Computed values

TiCu2 (space group Cmcm, #63)
functional: HSEsol
computed VBM–CBM gap: 0.00 eV

Mo2As2P (space group Imm2, #44), ordering with Imm2 symmetry, 10% of pairs unlike
functional: HISS
computed VBM–CBM gap: 0.00 eV

Nb2Cu (space group P6_3/mmc, #194), at p = 20 GPa
functional: HSE
computed VBM–CBM gap: 0.00 eV

CaY2TiP4 (space group P2/m, #10)
functional: SCAN+rVV10
computed VBM–CBM gap: 0.00 eV

Sr2NiPdSe4 (space group C2/m, #12)
functional: HSE
computed VBM–CBM gap: 1.00 eV

alpha-pentatantalum trisilicide (space group I4/mcm, #140)
functional: LDA (VWN)
computed VBM–CBM gap: 0.00 eV
observed: band gap = 0 eV (metallic, no gap)

MnAl (space group Pm-3m), +2.4% biaxial strain in the (001) plane, other dimensions held
functional: GGA-PBEsol
computed VBM–CBM gap: 0.00 eV

palmierite-type Ba3Nb2O8, at p = 4.5 GPa
functional: HSE
computed VBM–CBM gap: 6.31 eV

Hf4Zr4CN (space group C2/m, #12)
functional: HSE
computed VBM–CBM gap: 0.00 eV

CFN (space group Imm2)
functional: r2SCAN+D3(BJ)
computed VBM–CBM gap: 6.42 eV

FeSi5 (space group I4/mcm, #140), -1% (001) biaxial strain
functional: HSE
computed VBM–CBM gap: 0.00 eV

Sr2SnH8 (space group C2/m, #12), +1% (001) biaxial strain
functional: DD-r2SCANH
computed VBM–CBM gap: 4.02 eV

BaCd2P2 (space group P-3m1), +3% biaxial strain in the (11-20) plane, other dimensions held
functional: r²SCAN
computed VBM–CBM gap: 0.91 eV
observed: unstrained BaCd2P2 (P-3m1): band gap = 1.46 eV (powder, photoluminescence)

ScInAl2N4 (space group P3m1, #156), [0001] axis strained uniaxially by -3%
functional: r²SCAN
computed VBM–CBM gap: 2.31 eV

CdHg3Te4 (space group I-42m), +1% biaxial strain in the (100) plane
functional: r2SCAN+rVV10
computed VBM–CBM gap: 0.00 eV

PtPd2Al (space group Fmmm)
functional: GGA-PBEsol
computed VBM–CBM gap: 0.00 eV